rock-salt LaP | rev-vdW-DF2 | average volume per atom: 27.3 Å³ per atom [experiment: volume 27.34 Å³/atom (diffraction)]
β-Na₂S₂ [No. 194] | B3LYP | E_f: -1.02 eV per atom [experiment: formation enthalpy -398 kJ/mol (powder, 298.15 K, experimental value quoted from the National Bureau of Standards tables)]
B₂CeCo₃ [No. 191] | RPBE | average volume per atom: 11.3 Å³ per atom [experiment: volume 11.23 Å³/atom (diffraction)]
AlB2-type MgB2 [P6/mmm] | rev-vdW-DF2 (remark: without LO-TO splitting) | top zone-centre optical mode: 684 cm^-1
EuIr₂Si₂ [No. 139] | LAK | spin moment of europium: 6.70 μ_B
rock-salt EuSe | r2SCAN0 | compression modulus: 46 GPa [experiment: bulk modulus 52 GPa (high-pressure compression)]
Bi2WO6 [Pca21], on the r2SCAN structure | G₀W₀@HSE06 | computed direct gap E_g^dir: 3.91 eV
CaSnO3 [Pnma] | PBEsol, at 300 K with vibrations, on the crystal relaxed again in that | average volume per atom: 12.5 Å³ per atom [experiment: volume 12.42 Å³/atom (diffraction)]
CuHgO₆Se₂ [No. 14] | optB86b-vdW | E_f: -0.73 eV per atom
helvite (Be₃Mn₄O₁₂SSi₃) | AM05 | elastic constant C33: 160 GPa | elastic constant C44: 52.0 GPa | elastic constant C66: 52.0 GPa
hcp Ru [P63/mmc] | vdW-DF-cx | lattice parameter along the a axis: 2.696 Å | cell parameter along the c axis: 4.255 Å [experiment: a = 2.704, c = 4.282 Å (hcp, 298 K)]
hcp Re [No. 194] | LDA | elastic constant C33: 734 GPa | elastic constant C44: 178 GPa | elastic constant C66: 188 GPa [experiment: C33 682.7 GPa (single crystal, 298 K), C44 162.5 GPa (single crystal, 300 K), C66 171.4 GPa (hexagonal, single crystal, 298 K)]
AgIO3 [Pca21], on the r2SCAN+rVV10 structure | HSE06 with spin-orbit coupling | computed direct gap E_g^dir: 3.84 eV [experiment: band gap 3.4 eV (approximate value)]
calcite-type CNiO₃ | RPBE (remark: in its own antiferromagnetic order) | net spin moment: 0.00 μB/atom
LuPrSe₃ [No. 63], on the r2SCAN+rVV10 structure | DD-RSH-CAM (remark: 4f levels left out) | computed E_gap: 1.23 eV [experiment: band gap 1.56 eV (powder, diffuse reflectance)]
antifluorite ORb₂ [No. 225] | HSE06 | E_f: -0.85 eV per atom [experiment: formation enthalpy -82.9 kcal/mol (298 K)]
rock-salt NZr | LAK | elastic constant C33: 520 GPa | elastic constant C44: 121 GPa | elastic constant C66: 121 GPa [experiment: C44 138 GPa (295 K, neutron scattering)]
α-CaF₂ | PBEsol, at 300 K with vibrations, on the crystal relaxed again in that | average volume per atom: 13.6 Å³ per atom [experiment: volume 13.59 Å³/atom (298 K, diffraction)]
F₄MgSr [No. 4] | r2SCAN+rVV10 | E_f: -4.06 eV per atom
Heusler Fe₂SnV | MACE-MPA-0 (a learned potential that was trained on PBE), at its own relaxed structure and not DFT's | average volume per atom: 13.3 Å³ per atom [experiment: volume 13.23 Å³/atom (diffraction)]
Ni₂O₄Si [No. 227] | r2SCANh (remark: in its own antiferromagnetic order) | net spin moment: 0.00 μB/atom
CsCl-type CsI [No. 221] | BEEF-vdW | zone-centre transverse optical phonon frequency: 48.2 cm^-1 [experiment: zone-centre TO phonon 64.2 cm⁻¹ (CsCl type, infrared absorption)]
Tl2SeO4 [Pnma] | PBE0 (remark: it relaxed far from the starting structure) | average volume per atom: 20.2 Å³ per atom [experiment: volume 18.84 Å³/atom (291 K, diffraction)]
Ni₃O₆Te [No. 146] | r2SCAN+rVV10 | average volume per atom: 10.2 Å³ per atom [experiment: volume 10.37 Å³/atom (292 K, diffraction)]
scheelite-type CaMoO4 [I41/a], on the r2SCAN structure | DD-RSH-CAM with spin-orbit coupling | computed direct gap E_g^dir: 6.42 eV [experiment: band gap 4.76 eV (single crystal, optical absorption edge)]
sylvanite (AgAuTe₄) | PBE | elastic constant C33: 69.9 GPa | elastic constant C44: 14.0 GPa | elastic constant C66: 21.7 GPa
Tl2Te3 [Cc] | r2SCANh | lattice parameter along the a axis: 12.124 Å | unit cell dimension b: 6.850 Å | cell parameter along the c axis: 10.515 Å | lattice angle β: 122.69 °
tetragonal zircon BiO₄V | optB88-vdW | lattice parameter along the a axis: 7.343 Å | cell parameter along the c axis: 6.485 Å [experiment: a = 7.307, c = 6.466 Å]
γ'-CMo [No. 194] | r2SCAN+D4 | E_f: 0.04 eV per atom [experiment: CMo (phase not stated): formation enthalpy -28.5 kJ/mol (298.15 K)]
rock-salt BaS [Fm-3m] | r²SCAN | compression modulus: 44 GPa [experiment: bulk modulus 39.42 GPa (powder)]
Cl₄Cs₂Hg [No. 62] | LDA | computed E_gap: 2.79 eV
rock-salt LiBr [Fm-3m] | PBE | high-frequency dielectric constant: 3.41 [experiment: electronic permittivity 3.16 (square of refractive index)]